formula  space group  case  measured  theory  remark  result
monoclinic TcHg$_{4}$Cu$_{8}$Si$_{3}$Te$_{8}$Se$_{8}$  #5  -  -  r2SCAN+rVV10  -  bulk elastic modulus 63 GPa
monoclinic TaSnO$_{3}$  #5  $\mathrm{Al_{i}}$ defect  -  the study of a defect (r2SCAN, against HSE06's band edges)  -  defect formation energy at mid-gap under the most favorable growth conditions -0.50 eV; energy to form the interstitial from its elemental reservoir at a mid-gap Fermi level -4.35 eV
tetragonal Al$_{2}$ZnMo  #139  -  -  r2SCAN  -  shear modulus G 114 GPa; Young's modulus E 274 GPa
monoclinic BiBa$_{3}$P  #14  -  -  r2SCAN+rVV10  -  bulk elastic modulus 25 GPa
CsBF4  Pnma  -  -  r2SCAN+rVV10  -  shear modulus G 7 GPa; Young's modulus E 19 GPa
Pt2SnSb2Te  P21  -  -  r2SCAN  -  volume per atom 23 Å³ per atom
Ti2InC  P63/mmc  (10-10) surface  -  r2SCAN  -  electron work function 4.1 eV
monoclinic TiMnSm$_{2}$O$_{6}$  #14  -  volume = 12.14 Å³/atom (diffraction)  r2SCAN+U  -  volume per atom 12 Å³ per atom
rhombohedral BiSbTeSe$_{2}$ (11$\bar{2}$0) surface  #160  -  -  r2SCAN+rVV10  -  surface energy γ 0.5 J/m2
TiMo7(P2O7)8  P-1  -  -  r2SCAN+U  -  ρ 3.38 g/cm^3; energy relative to competing phases 5 meV per atom
tetragonal V$_{2}$O$_{5}$P  -  -  -  r2SCAN  -  elongation of the equilibrium morphology 1; flatness of the Wulff construction 1.09; mean specific surface energy of the Wulff polyhedron 1.30 J/m2; formation energy of a 5-nanometer particle -2.424 eV/atom; sphericity of the equilibrium crystal shape 0.93; {001} Wulff area fraction 16.6 %
trigonal AuHoS$_{2}$  #156  -  -  HSE06  4f levels left out  calculated band-gap energy 1.8 eV
monoclinic In$_{5}$TlS$_{6}$  #11  -  -  HSE06  -  calculated band-gap energy 1.7 eV
monoclinic BiAgO$_{2}$  #11  -  -  vdW-DF3-opt2  -  volume per atom 18 Å³ per atom
triclinic TaThLa$_{5}$O$_{12}$  #1  spin-unpolarized  -  r2SCAN  -  volume per atom 16 Å³ per atom
rutile GeO2  P42/mnm  (100) surface  -  the study of adsorption in HSE06+D4 (starting from r2SCAN's structures)  at this coverage  HSE06+D4 adsorption energy of hydrogen 0.668 eV
monoclinic ordered NiGe$_{0.5}$Si$_{0.5}$  #11  -  -  r2SCAN+rVV10  -  ρ 7.25 g/cm^3; energy relative to competing phases 22 meV per atom; cohesive energy (E$_{coh}$) 5.05 eV/atom; DOS at E$_{F}$ 0.27 per eV per atom
TiSi2-type TiGe$_{2}$  -  -  -  r2SCAN+rVV10  -  bulk elastic modulus 126 GPa
distorted infinite-layer FeCaO$_{2}$  -  -  -  r2SCAN+U  -  formation energy per atom -2.4 eV/atom
orthorhombic La$_{2}$SrO$_{4}$ (001) surface  #62  -  -  G0W0@r2SCAN, with the vacuum from r2SCAN  -  E$_{vac}$ − E$_{CBM}$ (G0W0, most stable face) 1.15 eV; ionisation energy of the most stable surface (G₀W₀) 6.42 eV
orthorhombic Ta$_{2}$HfC$_{3}$  #71  -  -  r2SCAN  -  shear modulus G 225 GPa; Young's modulus E 542 GPa
cubic RuCo$_{3}$  #225  -  -  r2SCAN  -  shear modulus G 95 GPa; Young's modulus E 250 GPa
β-HgS  #216  -  -  HSE06+D3  -  magnetization M 0.0 Bohr magnetons per atom
rhombohedral Be$_{2}$MnSi  #160  -  -  r2SCAN  -  average formation energy E$_{f}$ for a vacancy set 0.24 eV
trigonal Cd$_{2}$SrCl$_{6}$  #162  -  -  an optimally tuned hybrid with spin-orbit coupling  -  calculated band-gap energy 7.2 eV
wurtzite CoO  #186  -  -  r2SCAN  -  calculated smallest direct band-gap energy E$_{g}$,dir 0.52 eV
triclinic Lu$_{11}$Y$_{12}$TaO$_{48}$  #1  -  -  r2SCAN  -  magnetization M 0.0 Bohr magnetons per atom
hexagonal PtTi$_{3}$C$_{2}$  #194  -  -  r2SCAN  -  shear modulus G 98 GPa; Young's modulus E 256 GPa
tetragonal ZnSr$_{3}$ON$_{2}$  #123  -  -  HSE06  -  calculated band-gap energy 1.8 eV
monoclinic Ir$_{8}$RuAs$_{23}$  #6  -  -  r2SCAN  -  ρ 9.04 g/cm^3; energy relative to competing phases 106 meV per atom; cohesive energy (E$_{coh}$) 4.44 eV/atom
monoclinic Ir$_{3}$Si$_{5}$  #14  -  band gap = 1.2 eV (monoclinic, 300 K, indirect)  HSE06  -  calculated band-gap energy 1.6 eV
orthorhombic Bi$_{2}$SeS$_{2}$  #62  -  -  rev-vdW-DF2  -  volume per atom 26 Å³ per atom